Calculated properties

trigonal Co₂Ga₂Sn (P3̄m1) | DFT (r2SCAN) | lattice constant a 4.184 Å | c-axis lattice parameter 4.871 Å
WMo2Se2Te4 (P3m1), S substituting for Te (site 2 of 4), 1 in 28 | r²SCAN+rVV10 | lattice constant a 3.441 Å | c-axis lattice parameter 21.49 Å | average distance from the impurity site to the 3 nearest atoms 2.398 Å | lattice volume change on a per-atom basis -0.550 %
LaPtAs (P63/mmc), Pb substituting for As, 1 in 12 | DFT (r2SCAN) | lattice constant a 4.404 Å | c-axis lattice parameter 16.34 Å | average distance from the impurity site to the 3 nearest atoms 2.706 Å | lattice volume change on a per-atom basis 1.528 %
Mg2Ni3As (R-3m), Mn substituting for Ni, 1 in 12 | DFT (r2SCAN) | lattice constant a 5.022 Å | c-axis lattice parameter 11.26 Å | average distance from the impurity site to the 12 nearest atoms 2.678 Å | lattice volume change on a per-atom basis 1.698 %
orthorhombic Ba₃Ga₂Ge₂ (Immm), Pb(Ga) defect, 1/10 substitution | DFT (r2SCAN) | lattice constant a 4.349 Å | lattice parameter b 5.105 Å | c-axis lattice parameter 19.95 Å | average distance from the impurity site to the 3 nearest atoms 2.801 Å | lattice volume change on a per-atom basis 1.323 %
trigonal AuAgF₆ (P312), Cu(Ag) defect, 1/6 substitution | DFT (r2SCAN) | lattice constant a 5.111 Å | c-axis lattice parameter 5.032 Å | average distance from the impurity site to the 6 nearest atoms 2.002 Å | lattice volume change on a per-atom basis -3.076 %
rhombohedral TaNiSi (R3̄m), Ge(Si) defect, 1/8 substitution | DFT (r2SCAN) | lattice constant a 3.880 Å | c-axis lattice parameter 20.89 Å | average distance from the impurity site to the 4 nearest atoms 2.375 Å | lattice volume change on a per-atom basis 0.751 %
tetragonal Ca₂Ru₃CoGe₄ (P4̄m2) | DFT (r2SCAN) | lattice constant a 4.162 Å | c-axis lattice parameter 10.14 Å
hexagonal CsAlF₄ (P6̄2m), Si(Al) defect, 1/6 substitution | DFT (r2SCAN) | lattice constant a 9.718 Å | c-axis lattice parameter 3.710 Å | average distance from the impurity site to the 6 nearest atoms 1.705 Å | lattice volume change on a per-atom basis 5.504 %
cubic Ga₁₅CoN₁₆ (Im3̄m) | DFT (r2SCAN) | lattice constant a 8.405 Å
orthorhombic NbRu₂NiAl₂ (Amm2) | DFT (r2SCAN) | lattice constant a 3.121 Å | lattice parameter b 4.198 Å | c-axis lattice parameter 12.61 Å
Sr2FeReO6 (I4/m), K substituting for Sr, 1 in 6 | DFT (r2SCAN) (remark: doubtful) | lattice constant a 5.558 Å | c-axis lattice parameter 7.881 Å | average distance from the impurity site to the 12 nearest atoms 2.817 Å | lattice volume change on a per-atom basis -0.289 %
RbMgCl3 (Pm-3m), Sb substituting for Mg, 1 in 7 | DFT (r2SCAN) | lattice constant a 5.090 Å | average distance from the impurity site to the 6 nearest atoms 2.763 Å | lattice volume change on a per-atom basis 5.131 %
monoclinic Al₂AsSb (C2/m), Se(Sb) defect, 1/18 substitution | DFT-PBEsol | lattice constant a 6.571 Å | lattice parameter b 3.801 Å | c-axis lattice parameter 6.888 Å | average distance from the impurity site to the 6 nearest atoms 2.737 Å | lattice volume change on a per-atom basis -0.503 %
orthorhombic HfTe₅ (Cmcm) | rVV10 | lattice constant a 4.060 Å | lattice parameter b 14.72 Å | c-axis lattice parameter 13.86 Å [experimental value: a = 3.971, b = 14.499, c = 13.729 Å (295 K, powder diffraction, on the paper's own axes)]
Ta4Nb5 (P-3m1) | DFT (r2SCAN) | lattice constant a 4.678 Å | c-axis lattice parameter 8.557 Å
Ag2HgSiSe3Te (Cm) | DFT (r2SCAN) | lattice constant a 8.532 Å | lattice parameter b 8.377 Å | c-axis lattice parameter 7.359 Å
trigonal In₂Ga₄As₃Sb₃ (P31m), Pb(In) defect, 1/6 substitution | DFT (r2SCAN) | lattice constant a 7.424 Å | c-axis lattice parameter 7.032 Å | average distance from the impurity site to the 4 nearest atoms 2.851 Å | lattice volume change on a per-atom basis 1.156 %
MoCr (Pm-3m) | DFT (r2SCAN) | lattice constant a 3.003 Å | calculated density 9.070 g cm⁻³ | average nearest-neighbor distance 2.601 Å | minimum nearest-neighbour distance 2.601 Å
tetragonal Sc₂Pd₂Pb (P4/mbm), In(Pb) defect, 1/6 substitution | DFT (r2SCAN) | lattice constant a 7.629 Å | c-axis lattice parameter 3.335 Å | average distance from the impurity site to the 14 nearest atoms 3.187 Å | lattice volume change on a per-atom basis -0.488 %
MgY4Rh5 (P4/mmm), Hf substituting for Y (14-fold site), 1 in 16 | DFT (r2SCAN) | lattice constant a 3.356 Å | c-axis lattice parameter 16.66 Å | average distance from the impurity site to the 14 nearest atoms 3.039 Å | lattice volume change on a per-atom basis -0.762 %
trigonal Zr₆C₂N (P3̄1m), Nb(Zr) defect, 1/18 substitution | DFT (r2SCAN) (remark: doubtful: the cells may differ in a second way, such as a distortion that only some of them made, so their differences needn't come from the stated change) | lattice constant a 5.728 Å
Zr3GeO (Cmcm) | DFT (r2SCAN) | lattice constant a 3.543 Å | lattice parameter b 11.07 Å | c-axis lattice parameter 8.563 Å | calculated density 7.168 g cm⁻³ | average nearest-neighbor distance 2.389 Å | minimum nearest-neighbour distance 2.233 Å
monoclinic Zr₃Ga₃Al (C2/m) | DFT (r2SCAN) | lattice constant a 10.32 Å | lattice parameter b 3.972 Å | c-axis lattice parameter 13.41 Å | calculated density 6.513 g cm⁻³ | average nearest-neighbor distance 2.639 Å | β (conventional cell) 108.9 °